Computed values

formula & symmetry & case & method & remark & result & measured \\
\hline
Nb6RhGa & Pm-3 & - & DFT (PBEsol) & - & volume 16.7 Å3/atom & - \\
hexagonal cadmium selenide & - & -1% biaxial strain in the (10-10) plane & vdW-DF & - & volume 30.7 Å3/atom & unstrained CdSe (P63mc): volume 28.05 Å³/atom (diffraction) \\
Sc2HfIr2 & P-3m1 & - & MACE-MPA-0 (machine-learned potential) & - & formation energy per atom -0.87 eV/atom & - \\
Zn6Se5O & Pm & on the lattice of Zn6S5O & PBEsol+D3(BJ) & doubtful: the gap is so narrow that the bands may be crossed or inverted & theoretical E_gap 0.13 eV & - \\
MgZnGe2O6 & R3 & - & WC & doubtful: it includes the strain energy of another functional's geometry & formation energy referenced to the R-3 phases of MgGeO3 and ZnGeO3 -3.080 meV/atom & - \\
ScInN2 & Pmmn & at 4 GPa & PET-OMAD-S (machine-learned potential) & - & volume 11.6 Å3/atom & - \\
ScZrSi2Bi2 & P4mm & - & HSE06 hybrid DFT & - & formation energy per atom -0.43 eV/atom & - \\
YAgS2 & P-42_1m & - & PET-MAD-S 1.6 (machine-learned potential) & - & formation energy per atom -1.60 eV/atom & - \\
K2ScInO4 & P2/m & - & DFT (PBEsol) & doubtful & hole eff. mass (directional harmonic avg.) 1.262 mₑ & - \\
KAgO2 & Pmmm & - & HSE06 hybrid DFT & - & theoretical E_gap 2.34 eV & - \\
delafossite YCuO2 & R-3m & -2% uniaxial strain along [11-20] & PET-MAD-S 1.6+D3(BJ) (machine-learned potential) & - & volume 15.0 Å3/atom & - \\
Sc4AsN3 & Pm-3m & - & PET-OMAD-S (machine-learned potential) & - & Debye temperature ΘD from the average sound velocity 691.9 K & - \\